With r2SCAN+D4, we obtain for a (11-20)-oriented anti-CdCl2-type Cs2O surface (6.2 Å film) a CBM depth below vacuum of 1.2 eV. As measured, Cs2O (R-3m) has an electron affinity of 0.6 eV. Calculations on Si3C5 in P-43m, No. 215 with GGA-PBEsol yield a mixing energy relative to C and Si in the Fd-3m structure of 153.9 meV/atom. With GGA-PBE, we obtain for a (100)-oriented ordered Cd0.8Hg0.2Te surface in Imm2, No. 44 (4.7 Å film) a surface energy of 0.1 J/m^2. With r²SCAN, we obtain for TaNb2WO8 in P-1, No. 2 a mean density of states in a window of roughly ±0.4 eV centred on E_F of 0.423 states/eV per atom. With revPBE, we obtain for the (11-20) surface of Al4P2AsSb in R3m (4.1 Å film) a VBM depth below vacuum of 5.4 eV. With GGA-PBE, we obtain for a (110)-oriented ZnTe surface (10.9 Å film) a VBM depth below vacuum of 5.2 eV. As measured, it has an ionisation energy of 5.76 eV ((110) face). With r²SCAN, we obtain for a neutral Lu vacancy in LuNbO4 in P2/c (24-atom cell) an avg. 1NN radial relaxation around the defect (+ outward, − inward) of 0.179 Å and a max. displacement of host atoms of 0.311 Å. With GGA-PBEsol, we obtain for a (100)-oriented ordered RuGe0.5Si0.5 surface in P21, No. 4 (9.5 Å film) a workfunction of 4.7 eV.